{"formula": "GaAl2N3", "sg": "P63mc, no. 186", "measured": "GaAl2N3 (alloy, P63mc): band gap = 4.87 eV (film, optical transmittance and reflectance)", "xc": "r²SCAN0", "computed energy band gap [eV]": 5.80}
{"formula": "HfTi3N4", "sg": "Pmmm, no. 47", "xc": "GFN1-xTB (tight binding)", "mean atomic volume [Å³/atom]": 9.4}